Task: estimate the HSE result for Sn4GeS3Te2 [R3m] (remark: doubtful: the gap is so narrow that the bands may be crossed or inverted).
Answer: calculated band gap 0.09 eV

Q: What does GGA-PBEsol give for TlGeI₃ [R3m]?
A: The hole mass (harmonic mean over directions) is 0.075 m_e.

Q: What does PBE+U give for Fe9Ni3O16 [Pmm2]?
A: The net magnetic moment is 0.07 μB per atom.

Task: estimate the rev-vdW-DF2 result for ordered MoSe₀.₂₅Te₁.₇₅ [Pm] (-2.4% (001) biaxial strain, out-of-plane dimension fixed) (remark: doubtful).
Answer: mean electron effective mass 0.43 electron masses

Task: estimate the revPBE result for barium hafnium tungsten sulfide (BaHf₂W₂S₆) [P4/mmm].
Answer: calculated band gap 0.00 eV

Task: estimate the HSE result for BaSrTi2O6 [Cm] (+5.4% shear strain between [100] and [010]).
Answer: calculated band gap 3.58 eV
Measurements on BaSrTi2O6 (alloy, Pm-3m) find a band gap of 3.46 eV (film, optical absorption edge).

Task: estimate the SevenNet-0 (machine-learned potential) result for Cd₂AsBr [P3m1].
Answer: bulk modulus 14 GPa

Task: estimate the GGA-PBEsol result for SrMgTe2 [P4/mmm].
Answer: elastic constant C44 16.22 GPa, Poisson's ratio (Hill average) 0.255, longitudinal speed of sound in a polycrystal 3.854 km/s, transverse speed of sound in a polycrystal 2.210 km/s and elastic Debye temperature 231.0 K